In the lab, ZnS (P63mc) shows an electron mass of 0.28 m_e (experimental value quoted from Madelung's 1992 compilation). Calculations on wurtzite ZnS [P6$_3$mc] with GGA-PBEsol yield a m$_e$* of 0.17 mₑ. With GGA-PBEsol, we obtain for orthorhombic Nb$_2$Pd$_3$Se$_8$ [Pbam] (uniaxial strain ε = -2.4% along [100]) a m$_e$* of 0.50 mₑ. With AM05, we obtain for trigonal Al$_5$InAs$_6$ [P3m1] (+3.6% [1$\bar{1}$00]/[11$\bar{2}$0] shear strain) a m$_e$* of 0.34 mₑ. Calculations on orthorhombic MoW$_3$Se$_8$ [Imm2] (-0.75% isotropic strain within the (010) plane) with GGA-PBE (remark: doubtful) yield a m$_e$* of 0.46 mₑ. With PBE+D3(BJ), we obtain for trigonal PtSnS$_4$ [P$\bar{3}$m1] (-1% isotropic strain within the (0001) plane) a m$_e$* of 0.42 mₑ. Calculations on rhombohedral YCl$_3$ [R$\bar{3}$] (under 1 GPa pressure) with rev-vdW-DF2 yield a m$_e$* of 1.53 mₑ. Calculations on 2H-WS$_2$ [P6$_3$/mmc] (uniaxial strain ε = -0.75% along [11$\bar{2}$0]) with r²SCAN+D3(BJ) (remark: doubtful) yield a m$_e$* of 0.53 mₑ. Calculations on trigonal Si$_6$GeC$_5$ [P31m] with GGA-PBE (remark: doubtful) yield a m$_e$* of 0.32 mₑ. With r²SCAN, we obtain for a two-dimensional crystal of ordered GaTe0.25Se0.25S0.5 a m$_e$* of 0.21 mₑ. With GGA-PBEsol, we obtain for rhombohedral BiLiO$_3$ [R32] (remark: doubtful: the gap is so narrow that the bands may be inverted) a m$_e$* of 0.20 mₑ. With GGA-PBEsol, we obtain for hexagonal Ga$_2$Se$_3$ [P6$_1$22] (under 4.5 GPa pressure) a m$_e$* of 0.35 mₑ. With r²SCAN, we obtain for tetragonal Ti$_2$PbCaO$_6$ [P4/mmm] (remark: doubtful) a m$_e$* of 0.68 mₑ. With PBE+D4, we obtain for monoclinic Al$_3$GaN$_4$ [Pm] (-2% isotropic strain within the (010) plane) a m$_e$* of 0.29 mₑ. Calculations on Mg2TiO4 [P4122] (-4.5% biaxial strain in the (001) plane) with GGA-PBE yield a m$_e$* of 2.77 mₑ. With WC, we obtain for ScAl3O6 [R3] a m$_e$* of 2.46 mₑ. With GGA-PBE, we obtain for rhombohedral Zn$_3$Mg$_2$O$_5$ [R$\bar{3}$m] (uniaxial strain ε = +2% along [11$\bar{2}$0]) a m$_e$* of 0.24 mₑ. With GGA-PBE, we obtain for Sr2BiAsO6 [I4/m] (-1.5% biaxial strain in the (001) plane) a m$_e$* of 0.47 mₑ. Calculations on monoclinic TaLa$_2$SbO$_8$ [Cm] (+1% isotropic strain within the (010) plane) with GGA-PBEsol yield a m$_e$* of 1.43 mₑ. With GGA-PBE, we obtain for GaAlN2 [R3m] a m$_e$* of 0.22 mₑ. Experiment gives CdSe (P63mc) an electron mass of 0.13 m_e (mean value). With GGA-PBE, we obtain for wurtzite CdSe [P6$_3$mc] a m$_e$* of 0.05 mₑ. With WC, we obtain for orthorhombic Ga$_2$BP$_3$ [Imm2] a m$_e$* of 0.33 mₑ. With GGA-PBE, we obtain for monoclinic ZrGeSiO$_6$ [P2] a m$_e$* of 0.84 mₑ. In the lab, GaN (F-43m) shows an electron mass of 0.15 m_e (zincblende, band edge). Calculations on zinc-blende GaN [F$\bar{4}$3m] with TPSS yield a m$_e$* of 0.14 mₑ. With GGA-PBE, we obtain for orthorhombic W$_2$TeO$_9$ [Cmmm] (under 5 GPa pressure) (remark: doubtful) a m$_e$* of 0.26 mₑ.